DFT results

Compound & Symmetry & System & lab value & Method & Remark & Cell volume per atom [Å3/atom] \\
\hline
rock-salt hafnium(IV) carbide & Fm$\bar{3}$m, #225 & -3% biaxial strain in the (110) plane & - & r2SCAN meta-GGA & - & 12 \\
WReO6 & Fm-3m & - & - & CHGNet 0.3.0 (machine-learned potential) & - & 14 \\
Si$_{4}$GeC$_{3}$ & P$\bar{4}$3m, #215 & -2% uniaxial strain along [111] & - & MACE-MPA-0 (machine-learned potential) & - & 13 \\
Ba$_{3}$EuF$_{8}$ & P4mm, #99 & - & - & PBE+U & - & 18 \\
HfTi3O8 & P2/m & -0.5% biaxial strain in the (100) plane & - & GFN1-xTB (tight binding) & - & 10 \\
SrVS$_{3}$ & P6$_{3}$/mmc, #194 & - & - & DFT (PBE) & - & 21 \\
Zr$_{4}$CN$_{3}$ & R$\bar{3}$m, #166 & - & - & DFT (PBEsol) & - & 12 \\
rock-salt chromium(III) nitride & - & - & volume 8.92 Å³/atom (diffraction) & DFT (PBE) & not the ground state & 9 \\
4H-SiC & P63mc & +0.5% biaxial strain in the (0001) plane & unstrained SiC (R3m): volume 10.33 Å³/atom (diffraction) & DFT-LDA & - & 10 \\
NaMgP & P6$_{3}$mc, #186 & - & - & PBE+D3(BJ) & - & 24 \\
RuRhAl2 & P2/m & - & - & r2SCAN meta-GGA & - & 13 \\
Sr3VMnO8 & R3m & +3% biaxial strain in the (0001) plane & - & PET-OMat-S (machine-learned potential) & - & 15 \\